BEEF-vdW gives triclinic ordered YCuSnSe2.5S0.5 [P1] (remark: doubtful: this method may have relaxed the cell to another structure than the given one) a calculated band gap of 1.22 eV.
r2SCAN+D3(BJ) gives trigonal ordered Cd0.25Zn0.75O [P3m1] a calculated band gap of 0.56 eV. As measured, Cd0.25Zn0.75O (alloy, P63mc) has a band gap of 2.46 eV (film, near-band-edge luminescence).
GGA-PBEsol predicts that tetragonal W2IrRu [P4/mmm] has an elastic Debye temperature of 410.6 K.
LDA (VWN) gives hexagonal LiIBr2 [P6_3/mmc] a calculated band gap of 0.55 eV.
MACE-MPA-0 (machine-learned potential) predicts that trigonal Mg2NiO3 [P-3m1] has a volume of 9.7 Å³ per atom.
HSE gives rhombohedral Sc5InGaN7 [R3m] a calculated smallest direct gap of 2.574 eV and a hole mass (harmonic mean over directions) of 0.627 m_e.
MACE-MPA-0 (machine-learned potential) gives tetragonal Ru2IrSi3 [P4/mmm] an elastic constant C44 of 62.56 GPa and a Poisson's ratio (Hill average) of 0.374.
GAM gives cubic ZrMnCoGe [F-43m] a formation energy of -0.20 eV per atom.
GGA-PBEsol predicts that cubic Hf4N [Pm-3m] has an electron-phonon coupling constant λ of 0.449 and an electrons' mean free path at 300 K of 4.316 nm.
PBEsol on HSE06 bands+SOC predicts that orthorhombic Sc2S2Se [Immm] has an electron mobility at 300 K (mean over directions) of 80.45 cm²/(V s), an electron mobility at 300 K (along the stress) of 65.01 cm²/(V s), an electron mobility at 300 K (across the stress, on average) of 88.17 cm²/(V s), a hole mobility at 300 K (mean over directions) of 118.6 cm²/(V s), a hole mobility at 300 K (along the stress) of 87.94 cm²/(V s) and a hole mobility at 300 K (across the stress, on average) of 134.0 cm²/(V s).
HSE gives Bi2O2Se [I4/mmm] a calculated band gap of 1.13 eV.
SevenNet-l3i5 (machine-learned potential) predicts that orthorhombic Ti3MoC3N [Amm2] has a volume of 10.1 Å³ per atom.